First-principles data

Task: estimate the DFT-r2SCAN result for BaMn2P2 in I4/mmm.
Answer: Neel temperature 382 K, magnetic ordering temperature in the mean-field approximation 1070 K, width of the magnon spectrum 131 meV and minimum spin-wave velocity 30 km s⁻¹
Experimentally, it has a Néel temperature of 795 K (by magnetic susceptibility, on a single crystal).

Q: What does DFT-r2SCAN give for 4H-BaMnO3 in P63/mmc?
A: The Neel temperature is 182 K, the magnetic ordering temperature in the mean-field approximation is 298 K, the Θ$_{CW}$ is -319 K, the width of the magnon spectrum is 53 meV and the maximum magnon velocity is 17 km s⁻¹.
Measurements on BaMnO3 (15R) find a Néel temperature of 230 K (approximate).

Q: What does DFT-r2SCAN give for Na$_2$Ru$_2$O$_7$ in C2/m?
A: The Neel temperature is 65 K and the minimum spin-wave velocity is 16 km s⁻¹.

Task: estimate the DFT-r2SCAN result for RbMnH$_3$ in P6$_3$/mmc (remark: With all its spins parallel, the crystal lies 34 meV per spin above this order in r2SCAN, which is far less than in the model. So its spins don't follow the model, and none of these values can be relied on).
Answer: Neel temperature 89 K

Q: What does DFT-r2SCAN give for Hf$_3$FeRu$_2$ in P4/mmm?
A: The Neel temperature is 412 K, the magnetic ordering temperature in the mean-field approximation is 530 K, the width of the magnon spectrum is 373 meV, the maximum magnon velocity is 40 km s⁻¹ and the minimum spin-wave velocity is 28 km s⁻¹.

Q: What does DFT-r2SCAN give for LuTi$_2$Ga$_4$ in I4/mmm?
A: The Neel temperature is 117 K.

Q: What does DFT-r2SCAN give for Ca$_2$CoCuN in P4/mmm?
A: The Neel temperature is 308 K, the magnetic ordering temperature in the mean-field approximation is 688 K, the Θ$_{CW}$ is -612 K and the width of the magnon spectrum is 317 meV.

Task: estimate the DFT-r2SCAN result for Ti2RhAu in P4/mmm.
Answer: Neel temperature 170 K, Θ$_{CW}$ 195 K and maximum magnon velocity 18 km s⁻¹

Task: estimate the DFT-r2SCAN result for YOs3O9 in P21/m.
Answer: Neel temperature 454 K, magnetic ordering temperature in the mean-field approximation 907 K, Θ$_{CW}$ -541 K, width of the magnon spectrum 415 meV, maximum magnon velocity 57 km s⁻¹ and minimum spin-wave velocity 18 km s⁻¹

Task: estimate the DFT-r2SCAN result for La3Fe2Si4 in C2/m.
Answer: Neel temperature 271 K

Q: What does DFT-r2SCAN give for CoRu$_4$Al$_5$ in P4/mmm (remark: The state that began with all its spins parallel has moments of quite other sizes, and lies 15 meV per spin above this order in r2SCAN, which is far less than in the model. So its spins don't follow the model, and none of these values can be relied on)?
A: The Neel temperature is 81 K and the Θ$_{CW}$ is -136 K.

Task: estimate the DFT-r2SCAN result for Na3LiTc2O6 in C2/m.
Answer: Neel temperature 88 K, magnetic ordering temperature in the mean-field approximation 207 K and Θ$_{CW}$ -197 K

Task: estimate the DFT-r2SCAN result for Fe$_2$Se in Cmcm.
Answer: Neel temperature 981 K

Task: estimate the DFT-r2SCAN result for AgCrTiS$_4$ in P2/m.
Answer: Neel temperature 32 K, magnetic ordering temperature in the mean-field approximation 59 K, Θ$_{CW}$ 25 K and maximum magnon velocity 2.4 km s⁻¹

Task: estimate the DFT-r2SCAN result for BaGdFe$_2$O$_5$ in Pmma.
Answer: Neel temperature 341 K and width of the magnon spectrum 79 meV

Task: estimate the DFT-r2SCAN result for LiY5Mo2O12 in Cm.
Answer: Neel temperature 9.3 K, magnetic ordering temperature in the mean-field approximation 167 K and Θ$_{CW}$ -115 K

Q: What does DFT-r2SCAN give for Sr3Mn2TiO9 in P-3m1?
A: The Neel temperature is 109 K, the magnetic ordering temperature in the mean-field approximation is 204 K and the minimum spin-wave velocity is 9.7 km s⁻¹.

Task: estimate the r²SCAN+rVV10 result for MnN$_2$S$_2$ in P$\bar{1}$.
Answer: Neel temperature 48 K, magnetic ordering temperature in the mean-field approximation 165 K, Θ$_{CW}$ 91 K, width of the magnon spectrum 47 meV and maximum magnon velocity 3.9 km s⁻¹

Q: What does DFT-r2SCAN give for Fe2VS3 in P21/m?
A: The Neel temperature is 482 K and the minimum spin-wave velocity is 1.6 km s⁻¹.

Q: What does DFT-r2SCAN give for Ba2Cr2OSe2F2 in I4/mmm?
A: The Neel temperature is 247 K and the magnetic ordering temperature in the mean-field approximation is 567 K.

Q: What does DFT-r2SCAN give for Zr$_2$VAu in P4/mmm?
A: The Neel temperature is 188 K, the magnetic ordering temperature in the mean-field approximation is 236 K, the Θ$_{CW}$ is 90 K, the width of the magnon spectrum is 123 meV and the maximum magnon velocity is 19 km s⁻¹.

Q: What does r²SCAN+U give for EuMg2Sb2 in P-3m1?
A: The Neel temperature is 5.4 K, the magnetic ordering temperature in the mean-field approximation is 6.5 K, the Θ$_{CW}$ is 1.6 K and the width of the magnon spectrum is 0.68 meV.
Experimentally, it has a Néel temperature of 8 K (by heat capacity, on a single crystal) and a Curie-Weiss temperature of 3.9 K (from the magnetic susceptibility, on a single crystal).

Task: estimate the DFT-r2SCAN result for TiCoPdGa in F$\bar{4}$3m.
Answer: Neel temperature 59 K, magnetic ordering temperature in the mean-field approximation 106 K, Θ$_{CW}$ -49 K, width of the magnon spectrum 53 meV, maximum magnon velocity 8.9 km s⁻¹ and minimum spin-wave velocity 4.9 km s⁻¹

Task: estimate the DFT-r2SCAN result for Ti4Zn3In in P4/mmm.
Answer: Neel temperature 199 K, Θ$_{CW}$ 288 K and maximum magnon velocity 18 km s⁻¹

Task: estimate the DFT-r2SCAN result for Sc$_3$TiCu$_4$ in P4/mmm.
Answer: Neel temperature 178 K, magnetic ordering temperature in the mean-field approximation 230 K and Θ$_{CW}$ 176 K

Task: estimate the DFT-r2SCAN result for YFeAl5 in P4/mmm.
Answer: Neel temperature 791 K, magnetic ordering temperature in the mean-field approximation 979 K, maximum magnon velocity 210 km s⁻¹ and minimum spin-wave velocity 140 km s⁻¹

Task: estimate the DFT-r2SCAN result for ZrFe2SiP in I4mm.
Answer: Neel temperature 228 K, magnetic ordering temperature in the mean-field approximation 376 K and width of the magnon spectrum 333 meV

Task: estimate the DFT-r2SCAN result for LuCr$_4$Al$_8$ in I4/mmm.
Answer: Neel temperature 1660 K, maximum magnon velocity 130 km s⁻¹ and minimum spin-wave velocity 110 km s⁻¹

Q: What does DFT-r2SCAN give for KMnBi in P4/nmm?
A: The Neel temperature is 212 K, the magnetic ordering temperature in the mean-field approximation is 681 K and the maximum magnon velocity is 24 km s⁻¹.

Task: estimate the DFT-r2SCAN result for ZrAgAu in P2$_1$/m.
Answer: Neel temperature 69 K